First-principles data

According to SevenNet-0+D3(BJ) (machine-learned potential), Sb6SSe3Te5 (space group Cm) has a cell volume per atom of 28.8 Å^3/atom.
According to PET-MAD-S 1.6 (machine-learned potential), BaYF5 (space group Immm) has a cell volume per atom of 21.7 Å^3/atom.
According to r2SCAN+rVV10, Co2Pt3Ni (space group P-3m1) has a cell volume per atom of 13.2 Å^3/atom.
At the r²SCAN level, LuB2C2 (space group P4/mbm) shows a cell volume per atom of 9.7 Å^3/atom. As measured, it has a volume of 9.76 Å³/atom (diffraction).
At the SevenNet-l3i5 (machine-learned potential) level, In4SbAs3Sn4S4 (space group R3m) shows a cell volume per atom of 29.2 Å^3/atom.
According to SevenNet-0 (machine-learned potential), PdCo2NiGe2 (space group P3m1) has a cell volume per atom of 12.8 Å^3/atom.
At the r²SCAN level, Fr2HgF2Cl2 (space group I4/mmm) shows a cell volume per atom of 29.1 Å^3/atom.
At the HSE12s+SOC level, Sr4MgIn3 (space group R-3m) shows a cell volume per atom of 34.4 Å^3/atom.
According to PBEsol, Sc5CuSe6S2 (space group R3m) has a cell volume per atom of 22.7 Å^3/atom.
At the r2SCAN+SOC level, Nb4VIr5 (space group P4/mmm) shows a cell volume per atom of 15.4 Å^3/atom.
According to r²SCAN, TaIrRh (space group P63/mmc) has a cell volume per atom of 15.2 Å^3/atom.
According to PBEsol, GdLuTi4Ir4 (space group Cmmm) has a cell volume per atom of 18.7 Å^3/atom.